{"formula": "Ba4MgSi2N6", "sg": "Fddd, no. 70", "xc": "Boltzmann equation in the hybrid HSE06", "off-diagonal share of the lattice thermal conductivity at room temperature in an HSE06 BTE calculation [%]": 12.06, "max-to-min anisotropy ratio of the phonon thermal conductivity at room temperature from HSE06 BTE calculations": 3.97, "HSE06 Boltzmann-transport lattice thermal conductivity κl along the poorest-conducting direction at room temperature [W/m·K]": 1.26, "HSE06 mean relative line width of the phonon modes at room temperature from the Peierls-Boltzmann equation [%]": 2.55, "average lattice thermal conductivity at room temperature (HSE06) [W/m·K]": 2.69}
{"formula": "HfTi2C", "sg": "Cmmm, no. 65", "xc": "r2SCAN", "mean atomic volume [Å3/atom]": 15.6}
{"formula": "HfZr4C5", "sg": "I4/mmm, no. 139", "xc": "r2SCAN", "calculated band gap Eg [eV]": 0.00}
{"formula": "MgZn2BeO4", "sg": "Pmn21", "case": "temperature: 300", "xc": "Boltzmann equation in PET-MAD, on a structure that the potential relaxed and DFT didn't", "mean lattice thermal conductivity κL at room temperature (BTE, machine learning potential) [W/m·K]": 21.33, "lattice contribution to the thermal conductivity at room temperature, maximum over all directions (Boltzmann transport, machine-learnt potential) [W/m·K]": 22.88, "lowest directional lattice thermal conductivity at room temperature from the Boltzmann transport equation with a machine-learning interatomic potential [W/m·K]": 19.03, "max/min LTC anisotropy at room temperature (MLIP-BTE)": 1.20, "isotopically pure mean κL at room temperature (MLIP, BTE) [W/m·K]": 22.57, "mean frequency-normalised phonon linewidth at room temperature from MLIP-based Boltzmann transport [%]": 0.80}
{"formula": "Zr8Sn4CN3", "sg": "P-3m1", "xc": "r2SCAN", "minimum over directions of the r2SCAN phonon-limited resistivity ρ at room temperature [uOhm cm]": 15.42}
{"formula": "Sc6Te2S", "sg": "P21/c, no. 14", "case": "(13-1)-oriented surface", "xc": "r2SCAN", "WF [eV]": 3.21}
{"formula": "ZnSiAs2", "sg": "P-4m2, no. 115", "xc": "r2SCAN+rVV10", "density ρ [g/cm3]": 4.76, "signed distance to the hull of all other phases (positive above) [meV atom⁻¹]": 45, "E_coh per atom [eV/atom]": 3.38, "expt.": "ZnSiAs2 (chalcopyrite, I-42d): density 4.7 g/cm³"}
{"formula": "AgCuHgSiS4", "sg": "I-4", "xc": "r2SCAN", "magnetic moment [Bohr magnetons per atom]": 0.00}
{"formula": "NdCdAsO", "sg": "P4/nmm, no. 129", "xc": "r2SCAN", "mean atomic volume [Å3/atom]": 20.1}
{"formula": "Ca2ZnAsN", "sg": "P21/m, no. 11", "xc": "HSE06+D3", "calculated band gap Eg [eV]": 1.44}
{"formula": "NaYGeO4", "sg": "Pnma, no. 62", "xc": "r2SCAN with independent particles and HSE06's gap", "Abbe number (νd)": 50.1, "polarization-dependent absorption edge shift [eV]": 0.31, "ion-clamped dielectric constant within the independent-particle approximation (IPA)": 2.96, "photovoltaic efficiency limit for an absorber thickness of 500 nm [%]": 0.0, "α(589 nm) [per μm]": 0.00}
{"formula": "MgPt8", "sg": "I4/mmm, no. 139", "case": "(110)-oriented surface", "xc": "r2SCAN", "surface energy [J/m²]": 1.98}
{"formula": "Sr2NiSi", "sg": "R3m, no. 160", "xc": "r2SCAN", "remark": "the magnetic order is undecided", "largest atomic magnetic moment [Bohr magnetons]": 0.08, "saturation magnetic polarisation Js [T]": 0.01, "absolute spin polarisation at the Fermi level [%]": 11}
{"formula": "La4GeTe3", "sg": "Cmmm, no. 65", "xc": "r2SCAN+rVV10", "shear modulus of elasticity [GPa]": 32, "elastic modulus [GPa]": 81}
{"formula": "palmierite-type Sr3(PO4)2", "xc": "r2SCAN", "density ρ [g/cm3]": 4.52, "signed distance to the hull of all other phases (positive above) [meV atom⁻¹]": -48, "E_coh per atom [eV/atom]": 5.84, "expt.": "density 4.53 g/cm³ (trigonal)"}
{"formula": "Cr6O11", "sg": "P-1", "xc": "HSE06", "calculated band gap Eg [eV]": 1.25}
{"formula": "Ba3P4", "sg": "Fdd2", "xc": "r2SCAN+rVV10", "B0 [GPa]": 40}
{"formula": "ReMn3As4", "sg": "Pm, no. 6", "xc": "r2SCAN+DMFT at 600 K with a fixed double counting, paramagnetic, with an assumed rate for phonons", "electrical resistivity ρ of the paramagnetic phase at 600 K from DMFT [uOhm cm]": 204, "paramagnetic DMFT Seebeck coefficient at 600 K [μV/K]": -9}
{"formula": "IrCuB", "sg": "Fdd2, no. 43", "case": "(101)-oriented surface", "xc": "r2SCAN", "surface energy [J/m²]": 1.85}
{"formula": "TiSn3O8", "sg": "Immm, no. 71", "xc": "Meep, on r2SCAN with the gap of HSE06", "wire-grid polarisation extinction ratio for 248 nm light [dB]": 10.3, "transmission of the wire grid at 248 nm [%]": 67}
{"formula": "Fe5Al4Si", "sg": "R-3m", "case": "gap: HSE06, wavelength: 365, period: 100, width: 30, height: 150", "xc": "r2SCAN, with independent particles", "365 nm refractive index (RI) of the film": 1.94, "365 nm k value of the film": 2.05}
{"formula": "Li2Se2", "sg": "P63/mmc, no. 194", "case": "temperature: 300", "xc": "Boltzmann equation in r2SCAN", "mean relative spectral width of the phonon modes at room temperature from Boltzmann transport theory at the r²SCAN level [%]": 18.29}
{"formula": "ZnSnSb2", "sg": "I-42d", "xc": "HSE06", "calculated Eg^dir [eV]": 0.48, "expt.": "band gap 0.4 eV"}
{"formula": "PbSnTe2", "sg": "R-3m", "xc": "HSE06", "calculated Eg^dir [eV]": 0.67}